Calculated properties

HgSbSe2S, sheet by PBEsol (remark: doubtful) => E_vac − E_VBM 5.61 eV
cubic ordered InP₀.₅As₀.₅ (space group P2₁3), (001) face, 11.1-Å-thick slab by HSE06 => E_vac − E_VBM 5.27 eV
Zn3SSeTe (space group P3m1), (11-20) surface, 8.2 Å film by HSE06 => E_vac − E_VBM 6.11 eV
zinc-blende SiC, (110) face, film thickness: 6.2 Å, termination: H by PBE0@PBE => E_vac − E_VBM 6.14 eV
ZrSe₂, two-dimensional crystal by PBEsol => E_vac − E_VBM 5.53 eV
monoclinic ordered SnS₁.₅Se₀.₅ (space group Pm), two-dimensional crystal, 4-layer slab by LDA (remark: doubtful) => E_vac − E_VBM 6.52 eV
trigonal ordered Mg₀.₅Zn₀.₅Te (space group P3m1), (112̄0) face, 8.8-Å-thick slab by r2SCAN => E_vac − E_VBM 5.87 eV
tetragonal ordered InP₀.₆Sb₀.₄ (space group I4̄m2), (100) face, 6.5-Å-thick slab by PBE+D3 => E_vac − E_VBM 4.50 eV
ZnTe (space group F-43m), (110) surface, 8.7 Å film by WC => E_vac − E_VBM 5.26 eV [experimental value: ionisation energy = 5.75 eV ((110) face)]
monoclinic HfSSe (space group C2/m), two-dimensional crystal, 2-layer slab by optB88-vdW => E_vac − E_VBM 6.12 eV
alpha-SnSe, two-dimensional crystal, 1-layer slab by HSEsol => E_vac − E_VBM 4.69 eV [experimental value: SnSe (orthorhombic (GeS-type, Pnma)): ionisation energy = 4.92 eV ((100) face, XPS secondary cut-off)]
TiSeS, two-dimensional crystal by PBE => E_vac − E_VBM 6.05 eV
cubic GaSb, (110) face, 11.0-Å-thick slab by HSE06 => E_vac − E_VBM 4.88 eV [experimental value: ionisation energy = 4.76 eV (single crystal, (110) face, photoelectric threshold)]
rhombohedral ordered Ga₀.₅Al₀.₅Sb (space group R3m), (112̄0) face, 8.6-Å-thick slab by LDA => E_vac − E_VBM 4.89 eV
CdTiCl6, Hf substituting for Ti in a sheet, 1 in 4 by r2SCAN => E_vac − E_VBM 8.19 eV
BiScSSeTe, two-dimensional crystal by PBEsol (remark: doubtful) => E_vac − E_VBM 5.51 eV
orthorhombic ordered Ge₀.₂₅Si₀.₇₅ (space group Pmma), (110) face, film thickness: 4.1 Å, termination: H by LDA => E_vac − E_VBM 5.86 eV
rhombohedral ordered In₀.₈Al₀.₂As (space group R3m), (112̄0) face, 4.3-Å-thick slab by PBE => E_vac − E_VBM 5.21 eV
monoclinic Hf₂N₂O (space group C2/m), (100) face, 11.1-Å-thick slab by PBE0+D3(BJ) => E_vac − E_VBM 5.67 eV
AlBN2 (space group Pmc21), (010) surface, 15.0 Å film by PBEsol => E_vac − E_VBM 5.30 eV
TaReS4 (space group Pm), sheet, 3 layers by LDA (remark: doubtful) => E_vac − E_VBM 5.22 eV
hexagonal LiCaAs (space group P6̄2m), (101̄0) face, 18.6-Å-thick slab by HSE06@PBE => E_vac − E_VBM 3.34 eV
diamond cubic Si, (001) face, film thickness: 6.8 Å, termination: H by PBEsol => E_vac − E_VBM 5.24 eV
1T-SnSe₂, two-dimensional crystal, 5-layer slab by LDA => E_vac − E_VBM 6.03 eV